formula & symmetry & case & method & remark & result & expt. \\
\hline
C$_3$H$_9$ClPb & P2$_1$/m & - & PBEsol+D3(BJ) & doubtful: it includes the strain energy of another functional's geometry & formation energy -0.1 eV per atom & - \\
Co$_3$Pt$_2$ & P$\bar{3}$m1 & biaxially strained by +1.5% in the (0001) plane, cell otherwise fixed & MACE-MPA-0 (machine-learned potential) & - & energy relative to the unstrained cell 9.714 meV/atom; mean in-plane stress, positive in tension 7.507 GPa & - \\
CHfTa$_2$ & Cmmm & [100] axis strained uniaxially by +1% & PBEsol & - & density of states within about 0.2 eV of the Fermi level 0.486 states/eV per atom; mean Fermi velocity 4.210 10⁵ m/s; energy relative to the unstrained cell 1.506 meV/atom; uniaxial stress, positive in tension 3.235 GPa & - \\
AsC$_2$SnTa$_4$ & P$\bar{6}$m2 & - & r2SCAN & - & formation energy -0.5 eV per atom & - \\
C$_2$H$_8$Cl$_2$N$_4$Se$_2$Zn & P$\bar{1}$ & - & HSE06+D3 & - & density 2.307 g/cm³; mean distance to the nearest neighbour 1.335 Å; lattice constant a 7.153 Å; lattice constant b 7.331 Å; lattice constant c 12.09 Å; mean distance from the Se site to its first shell of neighbours 1.882 Å & - \\
NaCaIrH6 & P4/nmm & +1.6% biaxial strain in the (001) plane, other dimensions held & DD-RSH-CAM & - & calculated smallest direct gap 6.226 eV & - \\
CeInPt$_4$ & F$\bar{4}$3m & biaxially strained by +2% in the (001) plane, cell otherwise fixed & OFR2 & doubtful: the average over energy may be far from the value at the Fermi level itself, and can even change the other way & density of states within about 0.2 eV of the Fermi level 0.988 states/eV per atom & - \\
PbTe$_2$Zn & R3m & +1% isotropic strain within the (0001) plane & SG4 & - & calculated smallest direct gap 0.859 eV & - \\
H$_6$PdRb$_2$ & Fm$\bar{3}$m & +0.5% isotropic strain within the (001) plane & PBEsol & - & volume 17 Å³ per atom & - \\
C$_2$H$_2$N$_6$O$_4$ & P2$_1$/c & under 6 GPa & EV93 & doubtful & hole mass (harmonic mean over directions) 5.226 m_e & - \\
Nb3P2 & P4/mbm & - & r2SCAN & - & calculated band gap 0.0 eV & - \\
Hf5Mn4Ru & P4/mmm & - & PBEsol & - & formation energy -0.3 eV per atom & - \\
CoCuNi & I4mm & - & MACE-MPA-0 (machine-learned potential) & - & bulk modulus 172 GPa & - \\
CdInGaGeN4 & I-4 & -2% uniaxial strain along [100] & SOGGA11-X & - & calculated smallest direct gap 3.616 eV & - \\
At$_3$P & R$\bar{3}$ & -0.75% isotropic strain within the (0001) plane & PET-MAD-S 1.6+D3(BJ) (machine-learned potential) & doubtful: it relaxed to a cell whose proportions differ from the given one's by over 8% & volume 42 Å³ per atom & - \\
Au$_4$Ba$_3$Ca$_3$Cd & Cm & - & PBEsol & - & reflectance at 589 nm 58.40 %; refractive index at 589 nm 1.447; extinction coefficient at 589 nm 2.815; refractive index at 193 nm 0.867; extinction coefficient at 193 nm 1.434 & - \\
As$_4$Ga$_3$In$_2$Sb & I$\bar{4}$m2 & [100] axis strained uniaxially by +1% & PBEsol & - & energy relative to the unstrained cell 0.604 meV/atom; uniaxial stress, positive in tension 0.810 GPa & - \\
BaS & P6$_3$/mmc & +4.5% shear deformation between [0001] and [11$\bar{2}$0] & OFR2 & - & energy relative to the unstrained cell 5.286 meV/atom; shear stress 1.197 GPa & - \\
Ti2IrAl3 & Cmmm & - & vdW-DF-C09 & - & density of states within about 0.2 eV of the Fermi level 0.662 states/eV per atom & - \\
Sc$_2$SeTe$_2$ & R3m & -2.4% isotropic strain within the (0001) plane & r²SCAN+rVV10 & - & volume 27 Å³ per atom & - \\
SSe$_5$Ti$_2$V & P3m1 & - & HSE06+D3(BJ) & doubtful: the run may have ended in a false, metastable or unconverged electronic or spin state & largest spin moment on one atom 1.357 μB & - \\
B3P2As & Pmm2 & at 8 GPa & PET-OMat-S (machine-learned potential) & - & volume 12 Å³ per atom & - \\
BaSe$_4$Sn$_2$Sr & P2/m & - & PET-MAD-S 1.6 (machine-learned potential) & - & formation energy -1.3 eV per atom & - \\
C$_8$CrTa$_4$WZr$_2$ & P$\bar{1}$ & +3% isotropic strain within the (001) plane & OFR2 & - & magnetic moment 0.1 μB per atom & - \\
Bi2Ge2O7 & Fd-3m & +2.4% uniaxial strain along [001], other dimensions held & HSE06 & - & mean distance to the nearest neighbour 2.017 Å; shortest distance from O to its first shell of neighbours 1.933 Å; longest distance from O to its first shell of neighbours 2.213 Å & - \\
KRb2Ag3O6 & C2/m & - & r²SCAN+D4 & doubtful: it includes the strain energy of another functional's geometry & formation energy -0.8 eV per atom & - \\
C$_4$H$_{10}$O & P1 & - & HSE06+D3(BJ) & - & volume 8 Å³ per atom & volume = 7.99 Å³/atom (110 K, diffraction) \\
Cd$_2$GeP$_4$Pb & I$\bar{4}$ & - & PBEsol & - & volume 24 Å³ per atom & - \\
Al$_2$AuCo$_2$FeTi$_2$ & P$\bar{4}$m2 & +0.75% isotropic strain within the (001) plane & r2SCAN & - & density of states within about 0.4 eV of the Fermi level 0.432 states/eV per atom; spin polarisation near the Fermi level 11.67 %; largest spin moment on one atom 1.469 μB & - \\
hexagonal N$_3$W$_2$ & - & - & r²SCAN+D3(BJ) & - & density of states within about 0.2 eV of the Fermi level 0.354 states/eV per atom & - \\
HgMg$_2$Te$_5$Zn$_2$ & I$\bar{4}$m2 & - & PBEsol & - & calculated smallest direct gap 0.946 eV & - \\
AlAu$_2$InTi$_2$ & P$\bar{4}$m2 & - & PET-OMat-S (machine-learned potential) & - & volume 20 Å³ per atom & - \\